hexagonal Li2TiAgB4 [P-6m2]; r2SCAN+rVV10; calculated band gap Eg 0.00 eV
NiCr2S4 [C2/m]; r2SCAN+rVV10; cell volume per atom 16.1 Å^3/atom
orthorhombic GaSnO(BO3) [Pmn21], gap: G0W0; the Bethe-Salpeter equation (on r2SCAN's bands); BSE-calculated electron–hole binding energy of the lowest-lying spin-singlet exciton 0.719 eV; energy separation from S1 to the first bright excitonic state 0.000 meV; offset above S1 of the lowest singlet exciton that is not optically dark 0.000 meV; first bright exciton's total oscillator strength 4.33 per nm³; oscillator strength f of the lowest-energy bright exciton, maximized over light polarization 13.0 per nm³; energy of the lowest singlet exciton relative to the lowest triplet 483.9 meV
trigonal Pt2In3 [P-3m1]; r2SCAN+rVV10; magnetic moment 0.00 μB/atom
Sc2Zn5 [P4/mbm]; r2SCAN+rVV10; transport spin polarization (negative if minority spins dominate) 0.0 %; rms Fermi velocity 4.52 10⁵ m/s; min. plasma freq. over all directions 4.14 eV; ρλ 13.0 10⁻¹⁶ Ω m²; best-axis resistivity scaling figure of merit ρ0 × λ 10.2 10⁻¹⁶ Ω m²; ρλ along the worst axis 15.1 10⁻¹⁶ Ω m²
cubic SrPdH3 [Pm-3m]; PBEsol, quasi-harmonic to first order; average linear thermal expansion coefficient at 300 K (PBEsol) 14.5 ppm/°C; average linear thermal expansion coefficient from 300 to 1000 K calculated with PBEsol 20.4 ppm/°C; average Grüneisen parameter at 300 K (PBEsol) 1.62
tetragonal RbPd4H3 [P4/mmm]; GGA-PBEsol; heat of formation 0.09 eV atom⁻¹
skutterudite RhAs3; r2SCAN+rVV10; cell volume per atom 19.0 Å^3/atom; vs observed: volume = 18.86 Å³/atom (diffraction)